- TaBe2B6 (tantalum beryllium boride) (space group P63/mmc): DFT (r2SCAN) volume per atom 8.1 Å^3/atom
- WO2 (tungsten oxide) (space group Pbcn): DFT (r2SCAN) volume per atom 10.9 Å^3/atom; vs experiment: WO2 (P21/c): volume = 11.09 Å³/atom (diffraction)
- ScOs2B2 (space group Fddd), no spin: DFT (r2SCAN) volume per atom 13.7 Å^3/atom
- PbSO4 (space group I-42m): DFT (r2SCAN) volume per atom 14.8 Å^3/atom
- Zr2Nb2Fe3 intermetallic (space group P6/mmm): DFT (r2SCAN) volume per atom 16.3 Å^3/atom
- Li5YO4 (lithium yttrium oxide) (space group C2/m): r2SCANh volume per atom 9.6 Å^3/atom
- NaBiTe2 (space group R-3m): DFT (r2SCAN) volume per atom 33.0 Å^3/atom
- Cs2HgF4 (cesium mercury fluoride) (space group I4/mmm): DFT (r2SCAN) volume per atom 22.4 Å^3/atom